Simulation summary

According to PBEsol, Ga_Si in tetragonal WSi2 (space group I4/mmm, no. 139) (25% Ga doping, -0.5% biaxial strain in the (001) plane) has a density of states within about 0.4 eV of the Fermi energy of 0.283 states/eV per atom.
As measured, ZnO (P63mc) has an ionisation energy of 7.82 eV (photothreshold). At the LDA level, the (110) surface of ZnO (space group F-43m) (11.3 Å film) shows a VBM depth below vacuum of 6.27 eV.
According to r²SCAN+D3(BJ), Te_Bi^{0} (site 3 of 4) in Bi4Se3Te3 (space group Cm, no. 8) (simulation box of 30 atoms) has an average outward movement of the atoms coordinating the defect site of -0.006 Å and a largest displacement of a host atom of 0.189 Å.
Measurements on AlCuTe2 (I-42d) find a band gap of 2.06 eV (approximate). According to PBE+D4, chalcopyrite AlCuTe2 has a computed E_gap of 1.22 eV.
At the PBEsol level, Pt substituting for Ni (site 3 of 3) in Fe4CoNi3 (space group Cmmm) (8.33% Pt) shows a lattice parameter along the a axis of 5.001 Å, a length of lattice vector b of 6.995 Å, a unit-cell parameter c of 5.005 Å, an avg. dopant–NN distance (12 neighbors) of 2.547 Å and a change in average atomic volume of 1.729 %.
According to HSE06@PBE, AlInO3 (space group R32, no. 155) has a computed E_gap of 4.19 eV.
According to PBE, the (10-10) surface of 2H-SiC (space group P63mc) (13.4 Å film, hydrogen-capped) has a γ (relative to bulk and molecular H2) of -0.041 J/m2.
As measured, Ti2MgO5 (Cmcm) has a formation enthalpy of -2508 kJ/mol (powder, 298 K, quoted from thermochemical tables). At the LDA level, pseudobrookite-type Ti2MgO5 (remark: doubtful: it includes the strain energy of another functional's geometry) shows a heat of formation of -3.27 eV per atom.
At the r2SCAN level, the Cd2MgS3 (100) surface (space group Pmn2_1, no. 31) (8.2 Å slab) shows a VBM depth below vacuum of 6.45 eV.
At the revPBE level, Pb_V in InVB2O6 (space group R-3, no. 148) (sublattice concentration 1/4) shows a total spin moment ms of the cell of 5 μ_B and a maximum local spin moment of 1.598 μ_B.
According to r2SCAN, the CdO (001) surface (space group Fm-3m, no. 225) (11.8 Å slab) has an E_vac − E_CBM of 4.79 eV.
At the LDA level, an ultrathin sheet of Sn4VS10 (space group C2/m, no. 12) (1-layer) shows a vacuum work function of 6.22 eV.